r2SCAN+U gives Cs$_3$FeI$_3$Br$_2$F (Pc, no. 7) a computed least direct gap of 1.44 eV.

r2SCAN predicts that Mo$_5$O$_{14}$Cl$_2$ (Cm, no. 8) has a computed least direct gap of 1.93 eV.

r2SCAN+rVV10 gives RuSi2O7 (P-1) a computed least direct gap of 0.54 eV.

r2SCAN gives Ba3LaCuAs4 (P2/c) (no spin) a computed least direct gap of 0.61 eV.

r2SCAN+rVV10 gives SbB$_2$O$_3$F$_3$ (P$\bar{1}$, no. 2) a computed least direct gap of 5.26 eV.

r2SCAN gives BaCoGaN$_2$ (P2$_1$, no. 4) a computed least direct gap of 0.55 eV.

HSE06 predicts that chalcopyrite BeSiAs$_2$ has a computed least direct gap of 1.66 eV and a computed band gap with spin-orbit coupling of 1.56 eV.

r2SCAN gives Ga$_3$O$_4$ (P$\bar{1}$, no. 2) a computed least direct gap of 3.24 eV.

HSE06 predicts that Pb$_2$Fe$_2$O$_5$ (Pbcn, no. 60) has a computed least direct gap of 3.81 eV.

HSE06 gives SrTeSe$_2$ (Aea2, no. 41) a computed least direct gap of 0.91 eV.

r2SCAN+U+rVV10 gives CuFeRh$_2$O$_5$ (P6$_3$/mmc, no. 194) a computed least direct gap of 0.79 eV.

HSE06 predicts that La$_2$Mo$_2$O$_9$ (P1, no. 1) has a computed least direct gap of 4.15 eV.

HSE06 predicts that α-CaAlF$_5$ has a computed least direct gap of 9.63 eV.

HSE06 gives Rb$_8$Sr$_6$Lu$_6$SnTe$_7$O$_{42}$ (P$\bar{1}$, no. 2) a computed least direct gap of 3.62 eV.

HSE06 predicts that Ba5Ru2O10 (P63/mmc) has a computed least direct gap of 2.34 eV.

HSE06 predicts that CsPbBi (P2$_1$2$_1$2$_1$, no. 19) has a computed least direct gap of 1.33 eV and a computed band gap with spin-orbit coupling of 1.08 eV.

HSE06 predicts that Sr$_7$Al$_6$ZrO$_{18}$ (R$\bar{3}$, no. 148) has a computed least direct gap of 5.09 eV.

r2SCAN gives AgNbO$_3$ (C2/m, no. 12) a computed least direct gap of 2.10 eV. In the lab, AgNbO3 (Pbcm) shows a band gap of 2.8 eV (polycrystal, UV-vis absorption).

HSE06 predicts that YZrIrO$_6$ (Pca2$_1$, no. 29) has a computed least direct gap of 1.78 eV and a density of 7.04 g/cm³.

r2SCAN predicts that Cs$_3$AgI$_2$ (P$\bar{3}$m1, no. 164) has a computed least direct gap of 2.46 eV.

r2SCAN gives Tl4TiO4 (I-4) a computed least direct gap of 2.26 eV.

HSE06 gives BaMgTe$_2$ (I4/mcm, no. 140) a computed least direct gap of 1.97 eV.

HSE06 gives LiBe2AlO4 (R-3m) a computed least direct gap of 9.01 eV.

r2SCAN+U gives ZnMo2O5 (P3m1) a computed least direct gap of 1.04 eV.

r2SCAN+rVV10 predicts that CmPS3 (P21/c) has a computed least direct gap of 1.46 eV.

HSE06 predicts that La$_2$Si$_2$O$_7$ (C2/c, no. 15) has a computed least direct gap of 6.16 eV, a density of 5.23 g/cm³ and an energy above competing phases of 49 meV/atom. When La2Si2O7 (type G (pseudo-orthorhombic, P21/n), P21/c) is measured, the density is 4.61 g/cm³ (powder, 293 K, pycnometer).

HSEsol predicts that Sr$_{21}$Bi$_8$Br$_{18}$ (Fm$\bar{3}$m, no. 225) has a computed least direct gap of 1.83 eV, a density of 4.38 g/cm³ and an energy above competing phases of 29 meV/atom.

HSE06 gives VO (P6$_3$/mmc, no. 194) a computed least direct gap of 3.40 eV, a density of 5.65 g/cm³ and an energy above competing phases of 28 meV/atom. When VO (rock-salt, Fm-3m) is measured, the density is 5.55 g/cm³ (298 K, highly defective lattice with vacancies, pyknometry).

HSE06 predicts that Sc$_2$Ge$_2$TeF$_{13}$ (P$\bar{1}$, no. 2) has a computed least direct gap of 0.30 eV and a computed band gap with spin-orbit coupling of 0.25 eV.

HSE06 predicts that stannite CuZn$_2$InS$_4$ (I$\bar{4}$2m, no. 121) has a computed least direct gap of 2.05 eV.

HSE06 gives Ba3(PO4)2 (R-3m) a computed least direct gap of 7.10 eV.

HSE06 gives Cs$_2$Zn$_3$Sn$_2$ (R$\bar{3}$m, no. 166) a computed least direct gap of 1.32 eV and a computed band gap with spin-orbit coupling of 1.33 eV.